- Sc₆IrRu₃Tl₂ (I4mm): r2SCAN meta-GGA volume 18.5 Å3/atom
- L12 Fe3Pt (Pm-3m), -1.2% biaxial strain in the (110) plane: r2SCAN meta-GGA volume 13.2 Å3/atom [lab value: unstrained Fe3Pt (Pm-3m): volume 12.97 Å³/atom (diffraction)]